Within DFT (r2SCAN), SrAsPN4 (Cc) (on the lattice of CaAsPN4) is found to have a calculated band gap of 3.7 eV.
Within DFT-PBEsol, Li2Al2Se3Te (C2) is found to have an electron effective mass of 0.35 m_e.
tetragonal CdMg4SSe4 (I-4m2, no. 119) was studied in hybrid DFT (HSE06), where its formation energy equals -1.3 eV/atom.
Within hybrid DFT (HSE06), trigonal Ba3Zr2PbO9 (P-3m1, no. 164) (biaxially strained by -0.75% in the (0001) plane) is found to have a calculated smallest direct gap of 4.795 eV.
orthorhombic PdSi2 (Pnnm, no. 58) was studied in hybrid DFT (HSE06), where its lowest optical phonon at the zone centre (negative if imaginary) equals 59.60 cm⁻¹.
Within DFT (r2SCAN), TaCu3 (P4/mmm) is found to have a formation energy of 0.1 eV/atom.
Mg3CdSTe3 (R3m) (on the lattice of Mg3ZnSTe3) was studied in DFT-PBEsol, where its lowest optical phonon at the zone centre (negative if imaginary) equals 36.34 cm⁻¹, its mean electronic relative permittivity equals 6.032, its long-wavelength refractive index (mean over directions) equals 2.456 and its birefringence (extraordinary less ordinary index) equals -0.062.
tetragonal Rb2ZnSnTe4 (I-42m, no. 121) (at the lattice parameters of Rb2ZnGeTe4) was studied in hybrid DFT (HSE06), where its mean distance to the nearest neighbour equals 2.929 Å and its mean distance from the Sn site to its 4 nearest neighbours equals 2.757 Å.
rhombohedral InAlPAs (R3m, no. 160) (biaxially strained by +2% in the (0001) plane) was studied in DFT (r2SCAN), where its volume equals 25 Å³/atom.
rhombohedral SnSi4 (R-3m, no. 166) was studied in DFT-PBEsol, where its volume equals 23 Å³/atom.
tetragonal Mo2GeSi3 (P4mm, no. 99) was studied in DFT (r2SCAN), where its resistivity times mean free path, ρλ (along c) equals 53.65 10⁻¹⁶ Ω m².
Within DFT-PBEsol, hexagonal Ga2S3 (P61, no. 169) (biaxially strained by +2% in the (11-20) plane) (remark: doubtful) is found to have a mean distance to the nearest neighbour of 2.255 Å, a shortest distance from Ga to its first shell of neighbours of 2.206 Å and a longest distance from Ga to its first shell of neighbours of 2.346 Å.
monoclinic CoAsO4 (C2/m, no. 12) (biaxially strained by -1.2% in the (100) plane) was studied in r2SCAN+D3(BJ), where its volume equals 10 Å³/atom.
trigonal LiAlSe2 (P-3m1, no. 164) was studied in hybrid DFT (HSE06), where its calculated band gap equals 2.6 eV. When LiAlSe2 (Pna21) is measured, the band gap is 3.6 eV (powder, optical band gap).
trigonal InGeAsS (P3m1, no. 156) was studied in mBEEF (remark: doubtful: it includes the strain energy of another functional's geometry), where its formation energy equals -0.3 eV/atom.
tetragonal ZnSc2Hf (P4/mmm, no. 123) was studied in DFT-PBEsol, where its resistivity times mean free path, ρλ (mean over directions) equals 14.42 10⁻¹⁶ Ω m², its resistivity times mean free path, ρλ (in the basal plane) equals 12.17 10⁻¹⁶ Ω m², its resistivity times mean free path, ρλ (along c) equals 22.92 10⁻¹⁶ Ω m², its Poisson's ratio (Hill average) equals 0.271, its longitudinal speed of sound in a polycrystal equals 4.470 km/s and its transverse speed of sound in a polycrystal equals 2.506 km/s.
Within PET-OMAD-S (machine-learned potential), monoclinic Sr4Mg4Si3Ge (Pm, no. 6) is found to have a bulk modulus of 42 GPa.
cubic YZrF6 (Fm-3m, no. 225) was studied in DFT (LDA), where its density of states within about 0.2 eV of the Fermi level equals 0.706 states/eV per atom.
Within DFT (LDA), CsRb3O4 (C2) is found to have a formation energy of -1.2 eV/atom.
Within DD-r2SCANH, orthorhombic Na2SICl3Br2 (Fmm2, no. 42) is found to have a calculated smallest direct gap of 2.947 eV.
Within r2SCANh, monoclinic Al4N3P (Cm, no. 8) is found to have a calculated band gap of 1.0 eV.
Within DFT-PBEsol, trigonal Hg6SSe4Te (P3m1, no. 156) is found to have a formation energy of -0.2 eV/atom.
Within hybrid DFT (HSE06), tetragonal La4In2O (I4/mmm, no. 139) is found to have a volume of 30 Å³/atom.
Within hybrid DFT (HSE06), Sr2GeO4 (P21/m) (at 4 GPa) is found to have a calculated smallest direct gap of 5.659 eV.
Within DFT (r2SCAN), orthorhombic Na2PtS2 (Cmc21, no. 36) is found to have a formation energy of -1.0 eV/atom.
La3YO8 (Cm) was studied in r2SCAN0, where its calculated band gap equals 5.5 eV.
Within DFT (r2SCAN), tetragonal Ga2S2Te (I41md, no. 109) is found to have a lowest optical phonon at the zone centre (negative if imaginary) of 52.93 cm⁻¹, a mean electronic relative permittivity of 5.832, a long-wavelength refractive index (mean over directions) of 2.415 and a birefringence (extraordinary less ordinary index) of -0.082.
cubic K2YO6I (Fm-3m, no. 225) (biaxially strained by +1% in the (001) plane) was studied in DFT (LDA), where its volume equals 14 Å³/atom.
trigonal Sr2MgS3 (P-3m1, no. 164) was studied in DFT-PBEsol, where its static dielectric constant equals 13.
Within RS-DDH, monoclinic Na2HgSiS3Se (Cm, no. 8) is found to have a calculated smallest direct gap of 2.965 eV.
Within optB86b-vdW, hexagonal NbNiGe (P-62m, no. 189) is found to have a volume of 14 Å³/atom.
Within DFT-PBEsol, γ-TiAl (P4/mmm, no. 123) (under +1.2% shear between [001] and [110]) is found to have a lowest optical phonon at the zone centre (negative if imaginary) of 270.3 cm⁻¹.